{"formula": "tetragonal La2CoNbS6", "sg": "P4/mmm", "xc": "MACE-MPA-0 (machine-learned potential)", "remark": "without LO-TO splitting", "highest optical phonon frequency at Γ [1/cm]": 393}
{"formula": "Hf3Si3N8", "sg": "R3", "xc": "SevenNet-l3i5 (machine-learned potential)", "cell volume per atom [Å3/atom]": 11.7}
{"formula": "BaTiO3", "sg": "Amm2", "xc": "MACE-MPA-0 (machine-learned potential)", "cell volume per atom [Å3/atom]": 13.5, "observed": "volume 12.85 Å³/atom (diffraction)"}
{"formula": "spinel Y2CdS4", "sg": "Fd-3m", "case": "+1% equibiaxial strain in (001)", "xc": "r2SCAN", "ρ_calc [g/cm^3]": 3.877, "average distance from each atom to its closest neighbor [Å]": 2.623, "minimum first-shell distance around Cd [Å]": 2.578, "distance from Cd to its farthest first-shell neighbor [Å]": 2.578, "strain along the (001) plane normal [%]": -1.279, "observed": "unstrained Y2CdS4 (spinel, Fd-3m): density 3.94 g/cm³ (X-ray density)"}
{"formula": "TiSeTe", "case": "freestanding sheet, cell parameters taken from ZrSeTe", "xc": "r2SCAN", "remark": "doubtful", "E_vac − E_VBM [eV]": 5.21}
{"formula": "orthorhombic TbAl4", "sg": "Imma", "case": "-2% equibiaxial strain in (001)", "xc": "MACE-MPA-0 (machine-learned potential)", "elastic strain energy [meV per atom]": 7.185, "mean biaxial stress (tension positive) [GPa]": -3.108}
{"formula": "orthorhombic Sr2Cu3InO7", "sg": "Pmmm", "case": "uniaxial ε_[001] = +2%, ε_⊥ = 0", "xc": "PBE", "density of electronic states g(E) within roughly 0.4 eV on either side of the Fermi level [states/eV per atom]": 0.259, "elastic strain energy [meV per atom]": 2.402, "uniaxial stress (+ tensile, − compressive) [GPa]": 2.957}
{"formula": "rock salt LiCl", "xc": "revPBE", "remark": "without LO-TO splitting", "highest optical phonon frequency at Γ [1/cm]": 144, "observed": "LiCl (Fm-3m): highest zone-centre phonon 201 cm⁻¹ (film, far-infrared transmission)"}